* trigonal Al2 In2 N6 Sc1 Y1 (space group P3m1), 2/2 superlattice: PBEsol mean atomic volume 11.2 A^3/atom
* orthorhombic Ge2 Ti1 Zr1 (space group Pmn21): PET-OMat-S (machine-learned potential) mean atomic volume 17.7 A^3/atom
* monoclinic C1 N3 Zr4 (space group C2/m): r2SCAN mean atomic volume 12.3 A^3/atom
* rhombohedral Ni2 S1 Se1 (space group R3m), 1/1 superlattice: PBEsol mean atomic volume 14.2 A^3/atom
* tetragonal As1 In2 P1 (space group P-4m2): GFN1-xTB (tight binding) mean atomic volume 27.2 A^3/atom
* trigonal Al1 B2 Ga1 P4 (space group P3m1), 1/1 superlattice: PBEsol mean atomic volume 15.7 A^3/atom
* cubic perovskite potassium tin iodide: PET-OMat-S+D3(BJ) (machine-learned potential) mean atomic volume 46.7 A^3/atom
* trigonal Al1 N2 Y1 (space group P3m1): PBEsol mean atomic volume 14.1 A^3/atom
* monoclinic O8 Ti1 V2 W1 (space group P2), 1/1 superlattice: PET-OMat-S (machine-learned potential) mean atomic volume 11.0 A^3/atom
* tetragonal Cu3 Se2 (space group P4mm): PBE mean atomic volume 17.1 A^3/atom; vs experimental value: Cu3 Se2 (P-421m): volume = 17.56 Å³/atom (diffraction)
* orthorhombic Fe1 Mn1 Si4 W2 (space group Pmm2), 1/1 superlattice: PBEsol mean atomic volume 13.0 A^3/atom
* ZnO (space group P4/nmm): LDA (remark: doubtful: it relaxed to a cell whose proportions differ from the given one's by over 8%) mean atomic volume 10.4 A^3/atom; vs experimental value: ZnO (P63mc): volume = 11.90 Å³/atom (293 K, diffraction)
* rhombohedral K1 Na1 Nb1 O6 Ta1 (space group R3), 2/2 superlattice: PBE mean atomic volume 12.9 A^3/atom
* YAlSi (space group Cmcm): PBE mean atomic volume 19.7 A^3/atom; vs experimental value: volume = 19.57 Å³/atom (diffraction)
* cubic Ca3 Pb1 (space group Pm-3m): PBEsol mean atomic volume 31.1 A^3/atom
* Hg2Zn2Se2TeS (space group P3m1), 1 + 1 superlattice: Stillinger-Weber (force field) mean atomic volume 25.8 A^3/atom
* tetragonal As1 Sb1 Sn1 Zn1 (space group P-4), 2/2 superlattice: PBEsol mean atomic volume 28.0 A^3/atom
* triclinic As1 Ba2 Br2 P1 (space group P1), 1/1 superlattice: SevenNet-l3i5 (machine-learned potential) mean atomic volume 34.1 A^3/atom
* tetragonal Al2 Mn1 Ni3 Zn2 (space group P4/mmm), 4/4 superlattice: MACE-MPA-0 (machine-learned potential) mean atomic volume 12.4 A^3/atom
* orthorhombic Hf1 Si2 Ti1 (space group Pmc21), 3/3 superlattice: CHGNet 0.3.0 (machine-learned potential) mean atomic volume 16.1 A^3/atom
* trigonal Au6 Br1 I1 P2 Rb2 (space group P3m1), 2/2 superlattice: PBEsol mean atomic volume 29.6 A^3/atom
* tetragonal Ag1 Cu2 Pt1 (space group P4/mmm): SevenNet-0 (machine-learned potential) (remark: doubtful: it relaxed to a cell whose proportions differ from the given one's by over 8%) mean atomic volume 14.3 A^3/atom
* ScInGaN3 (space group Imm2): PBE mean atomic volume 11.5 A^3/atom
* rhombohedral C1 Hf1 N1 Nb1 (space group R3m): PET-OMat-S (machine-learned potential) mean atomic volume 11.7 A^3/atom
* tetragonal C1 Hf4 N1 (space group I-4m2): MACE-MPA-0 (machine-learned potential) mean atomic volume 15.9 A^3/atom
* half-Heusler LuPtBi (space group F-43m): SevenNet-l3i5 (machine-learned potential) mean atomic volume 24.8 A^3/atom
* tetragonal BST50 (space group P4/mmm), 1/1 superlattice: rigid-ion Morse (force field) mean atomic volume 12.4 A^3/atom
* tetragonal S1 Se2 Zn3 (space group I-4m2): r2SCAN mean atomic volume 21.6 A^3/atom
* ScInAlN3 (space group I4mm): PET-OMat-S (machine-learned potential) mean atomic volume 11.2 A^3/atom
* MgZnO2 (space group P-4m2), 3 + 3 superlattice: PET-MAD-S 1.6 (machine-learned potential) mean atomic volume 11.8 A^3/atom
* orthorhombic Ge1 Pd1 Pt1 Si1 Ti2 (space group Pmm2), 1/1 superlattice: PBE mean atomic volume 17.4 A^3/atom
* orthorhombic C1 Ge3 Pb1 Si2 Sn1 (space group Pmm2), 1/1 superlattice: PBEsol mean atomic volume 22.1 A^3/atom